According to hybrid DFT (HSE06), SrTiAs2O8 (space group #12) has a formation energy per atom of -2.16 eV/atom.

According to DFT (r2SCAN), ScAsS (space group #62) has a r2SCAN high-frequency relative permittivity of 14.52.

At the r2SCAN+rVV10 level, Rh2PdSe4 (space group #227) shows a modulus of rigidity (G) of 23 GPa and a Young's modulus (Y) of 64 GPa.

According to r2SCAN+rVV10, ZnCa2N2 (space group #139) has a net spin moment of 0.00 μ_B/atom.

At the DFT (r2SCAN) level, SnPd2Ca2 (space group #43) shows a density ρ of 5.91 g/cm^3, a signed distance to the hull of all other phases (positive above) of -5 meV per atom, an E_coh of 3.93 eV/atom and a Fermi-level density of states of 0.20 per eV per atom.

At the DFT (r2SCAN) level, IrSb6O12 (space group #148) shows a density ρ of 6.13 g/cm^3, a signed distance to the hull of all other phases (positive above) of 213 meV per atom and an E_coh of 4.18 eV/atom.

Experiment gives AgErSe2 (P212121) a volume of 24.69 Å³/atom (diffraction). According to DFT (r2SCAN), AgErSe2 (space group #19) has a cell volume per atom of 24.3 Å³/atom.

Measurements on Tb3Se4 (I-43d) find a volume of 23.60 Å³/atom (diffraction). At the r2SCAN+rVV10 level, Tb3Se4 (space group #220) shows a cell volume per atom of 23.3 Å³/atom.

According to r2SCAN+rVV10, FeSi-type RuGe has a density ρ of 10.19 g/cm^3, a signed distance to the hull of all other phases (positive above) of 3 meV per atom and an E_coh of 5.66 eV/atom.

According to the study of doping limits (r2SCAN+rVV10, against HSE06's band edges), HgAg2SiSe4 (space group #121) has an n-type doping limit below the conduction band minimum of 0.25 eV.

At the DFT (r2SCAN) level, Ta3Mo4 (space group I4/mmm) shows a K0 of 247 GPa.

At the DFT (r2SCAN) level, PdBa2O4 (space group #139) (treated as non-magnetic) shows a formation energy per atom of -1.98 eV/atom.

At the DFT (r2SCAN) level, a L12 Tl3Y(110) slab shows a work function of 3.80 eV.

At the DFT (r2SCAN) level, Co2HfSi2 (space group #139) shows a formation energy per atom of -0.69 eV/atom.

At the DFT (r2SCAN) level, TcHg7Tl16Te16 (space group #1) shows a density ρ of 8.01 g/cm^3, a signed distance to the hull of all other phases (positive above) of 70 meV per atom and an E_coh of 2.21 eV/atom.

At the DFT (r2SCAN) level, a Ti4FeS8(20-1) slab (space group #12) shows an E_surf of 0.37 J/m2.

According to DFT (r2SCAN), BeAg2SiS4 (space group #7) has a density ρ of 4.11 g/cm^3, a signed distance to the hull of all other phases (positive above) of 6 meV per atom and an E_coh of 3.90 eV/atom.

According to DFT (r2SCAN), IrMg2Ge2 (space group #12) has a calculated bandgap energy of 0.00 eV.

At the r2SCAN+rVV10 level, antiperovskite BiCa3N (space group #221) shows a K0 of 61 GPa.

According to RPA on RPBE's orbitals, for r2SCAN+rVV10's lowest face, rock salt zirconium carbide has a RPA surface energy of 2.02 J/m2.

Experiment gives Ca3SiO4Cl2 (P21/c) a volume of 16.57 Å³/atom (298 K, diffraction). At the DFT (r2SCAN) level, Ca3SiO4Cl2 (space group #14) shows a cell volume per atom of 17.2 Å³/atom.

According to r2SCAN+rVV10, TlGaTe2 (space group I4/mcm) has a hydrogenic donor binding energy of 2.8 meV, an orbit radius of a donor electron in the hydrogenic model of 85.0 Å and a static relative permittivity εr screening a point charge of 30.1.

At the r2SCANh level, V8BiY7O32 (space group #82) shows a formation energy per atom of -3.14 eV/atom.

At the DFT (r2SCAN) level, a CoFe2(110) slab (space group #139) shows an E_surf of 2.69 J/m2.